First-principles data

Zn₃MgS₂Se₂ in Amm2, #38, neutral S vacancy (V(S)), simulation box of 32 atoms by HSE06@PBE -> theoretical largest gap near E_F 2.562 eV, theoretical E_gap (HOMO-LUMO) 2.562 eV
BiBa₂SbO₄Cl₂ in Amm2, #38, neutral Ba vacancy (V(Ba)) (site 1 of 2), simulation box of 30 atoms by hybrid DFT (HSE06) -> theoretical largest gap near E_F 2.534 eV, theoretical E_gap (HOMO-LUMO) 2.534 eV
SnGeO₄ in Cmmm, #65, neutral F interstitial defect (Fᵢ), simulation box of 24 atoms by HSE06@PBE -> theoretical largest gap near E_F 2.711 eV, theoretical E_gap (HOMO-LUMO) 2.711 eV, total magnetic moment per cell 1 μB, maximum site-projected spin moment 0.430 μB
InSc₃N₄ in Pmmm, #47, substitutional O on the N site (O(N)) (site 3 of 5), site fraction 1/16 by SCAN -> theoretical largest gap near E_F 0.941 eV, theoretical E_gap (HOMO-LUMO) 0.000 eV
MgH₄ZnO₄, nanosheet by rSCAN -> theoretical largest gap near E_F 3.175 eV, theoretical E_gap (HOMO-LUMO) 3.175 eV
Zr₂TiHfO₈ in Fmm2, #42 by optB88-vdW -> theoretical largest gap near E_F 3.369 eV, theoretical E_gap (HOMO-LUMO) 3.369 eV
stishovite (SiO2) in P42/mnm, neutral Si vacancy, 24-atom cell by DFT (LDA) (remark: doubtful: the moment doesn't fit the electron count, so bands are partly filled on this k-mesh) -> theoretical largest gap near E_F 5.916 eV, theoretical E_gap (HOMO-LUMO) 0.000 eV; vs measured: undoped SiO2 (P42/mnm): optical gap 8.75 eV (single crystal, 290 K, optical absorption threshold)
GeSi₄ in Cm, #8 by optB86b-vdW -> theoretical largest gap near E_F 0.572 eV, theoretical E_gap (HOMO-LUMO) 0.572 eV; vs measured: Si0.8Ge0.2 (alloy, amorphous): optical gap 1.62 eV (film, hydrogenated (a-Si1-xGex:H), glow discharge)
zinc-blende GaP in F4̄3m, #216 by HSE06@PBE -> theoretical largest gap near E_F 2.274 eV, theoretical E_gap (HOMO-LUMO) 2.274 eV; vs measured: band gap 2.25 eV (zincblende, 300 K)
r-BN in R3m, #160, neutral B vacancy (V(B)), simulation box of 50 atoms by rVV10 -> theoretical largest gap near E_F 2.634 eV, theoretical E_gap (HOMO-LUMO) 0.000 eV; vs measured: undoped BN (3-layer polytype, R3m): optical gap 5.95 eV (8 K, micro-photoluminescence)
zinc-blende SnC in F4̄3m, #216 by hybrid DFT (HSE06) -> theoretical largest gap near E_F 1.588 eV, theoretical E_gap (HOMO-LUMO) 1.588 eV
SnSi₃ in R3m, #160 by PBE0@PBE -> theoretical largest gap near E_F 1.287 eV, theoretical E_gap (HOMO-LUMO) 1.287 eV
AgK₂As in Cmcm, #63, substitutional Sn on the As site (Sn(As)), with 12.5% tin by PBE+D3(BJ) -> theoretical largest gap near E_F 0.668 eV, theoretical E_gap (HOMO-LUMO) 0.000 eV
Ti₂ZrPb₃O₉ in Cmm2, #35 by hybrid DFT (HSE06) -> theoretical largest gap near E_F 3.511 eV, theoretical E_gap (HOMO-LUMO) 3.511 eV
MoWSe₂Te₂ in P6̄m2, #187 by AM05 -> theoretical largest gap near E_F 0.433 eV, theoretical E_gap (HOMO-LUMO) 0.433 eV
ZrHfO₄ in P4̄m2, #115, neutral Zr vacancy (V(Zr)), 24-atom simulation cell, +2.4% equibiaxial strain parallel to (001) by HSE06@PBE -> theoretical largest gap near E_F 3.812 eV, theoretical E_gap (HOMO-LUMO) 1.604 eV, total magnetic moment per cell 4 μB, maximum site-projected spin moment 0.398 μB